According to r2SCAN+rVV10, C5H14N2O7Se2V (space group P21) has a volume of 9 Å³/atom. Experiment gives it a volume of 9.72 Å³/atom (100 K, diffraction). At the r²SCAN level, La12Cu5Sn (space group No. 71) shows a volume of 30 Å³/atom. According to r²SCAN, CuAu8Ge2 (space group No. 12) has a volume of 18 Å³/atom. At the r2SCAN+rVV10 level, Tl2SnS3 (space group P-1) shows a volume of 28 Å³/atom. Measurements on Tl2SnS3 (C2/m) find a volume of 27.15 Å³/atom (diffraction). At the r²SCAN level, La2Y4Sn3O2 (space group No. 139) shows a volume of 26 Å³/atom. According to r²SCAN, Ce3PdS6 (space group No. 36) has a volume of 23 Å³/atom. According to r²SCAN, BaIrAgIn2 (space group No. 123) has a volume of 28 Å³/atom. At the r2SCAN+U level, BaMnV2O8 (space group No. 12) shows a volume of 15 Å³/atom. According to r²SCAN, EuCoOSe (space group No. 186) has a volume of 19 Å³/atom. According to r²SCAN, Ti3NbCo (space group C2/m) has a volume of 16 Å³/atom. According to r²SCAN, CuAu5Bi (space group No. 123) has a volume of 20 Å³/atom. According to r²SCAN, Sc3AuZn2 (space group No. 123) has a volume of 19 Å³/atom. According to r²SCAN, Ba3Cr2H12 (space group P-3m1) has a volume of 14 Å³/atom. According to r2SCAN+U, Bi2CuPdO6 (space group No. 14) has a volume of 13 Å³/atom. At the r2SCAN+rVV10 level, C6H18SSi2 (space group C2/c) shows a volume of 10 Å³/atom. Measurements on C6H18SSi2 (C2/c) find a volume of 10.43 Å³/atom (100 K, diffraction). At the r²SCAN level, GdSb5O12 (space group No. 166) shows a volume of 14 Å³/atom.